DFT results

hexagonal InNb4C2P (space group P-6m2) by PET-MAD-S 1.6 (machine-learned potential) => shear modulus (Hill average) 94.52 GPa, Young's modulus (Hill average) 235.3 GPa, elastic constant C11 266.0 GPa, elastic constant C12 88.55 GPa, elastic constant C13 97.85 GPa, elastic constant C33 282.5 GPa
rhombohedral RhRbO2 (space group R-3m) by rMGGAC (remark: doubtful) => mean electron effective mass 1.16 m_e
orthorhombic magnesium silicon nitride, +1.5% biaxial strain in the (100) plane by HISS => computed smallest direct gap 6.712 eV; vs experimental value: MgSiN2 (Pna21): smallest direct gap = 6.35 eV (film, optical transmittance)
Cs2InGaSe4 (space group C2) by SCAN+rVV10 => volume 35 Å³/atom
rhombohedral MgLuPO (space group R-3m) by DFT (PBEsol) => lowest optical phonon at the zone centre (negative if imaginary) 84.66 cm⁻¹, mean electronic relative permittivity 7.078, long-wavelength refractive index (mean over directions) 2.660, birefringence (extraordinary less ordinary index) 0.063
triclinic TiCu2BaTe3Se (space group P1) by r2SCAN+D3(BJ)-ATM => lowest optical phonon at the zone centre (negative if imaginary) 22.48 cm⁻¹
monoclinic ZrInAgTe3 (space group P21/m) by DFT (LDA) (remark: doubtful: it includes the strain energy of another functional's geometry) => formation energy -0.5 eV/atom
tetragonal Rh2LaSi2N (space group I4/mmm), +4.5% biaxial strain in the (100) plane by PET-OMAD-S (machine-learned potential) (remark: without LO-TO splitting) => highest zone-center phonon frequency 814 cm-1
rock-salt SrO (space group Fm-3m), -2.4% uniaxial strain along [111] by PET-MAD-S 1.6 (machine-learned potential) => energy relative to the unstrained cell 4.177 meV/atom, uniaxial stress, positive in tension -3.143 GPa
rhombohedral YLaO2 (space group R-3m), at 3 GPa by DFT (r2SCAN) (remark: without LO-TO splitting) => highest zone-center phonon frequency 584 cm-1
CaF2-type cobalt disilicide, +1% biaxial strain in the (111) plane by r2SCAN+rVV10 => resistivity times mean free path, ρλ (in the basal plane) 9.402 10⁻¹⁶ Ω m², resistivity times mean free path, ρλ (along c) 9.318 10⁻¹⁶ Ω m², energy relative to the unstrained cell 2.957 meV/atom, mean in-plane stress, positive in tension 3.745 GPa
orthorhombic SnCuAg2 (space group Pmmm) by DFT (LDA) => density of states within about 0.2 eV of the Fermi level 0.296 states/eV per atom, mean Fermi velocity 11.22 10⁵ m/s
hexagonal Zn6AgPt (space group P-6m2) by PET-OMAD-S (machine-learned potential) (remark: without LO-TO splitting) => highest zone-center phonon frequency 214 cm-1
rhombohedral BaB2PbO6 (space group R-3), +3% biaxial strain in the (10-10) plane, other dimensions held by SCAN => computed smallest direct gap 2.535 eV
2H-WS2 (space group P63/mmc), +6.75% shear strain between [0001] and [1-100] by PET-MAD-S 1.6+D3(BJ) (machine-learned potential) => energy relative to the unstrained cell -2.955 meV/atom, shear stress 0.474 GPa
tetragonal Sc2CuAgSe4 (space group I-42m), -0.75% uniaxial strain along [001] by HISS+SOC => computed band gap 2.7 eV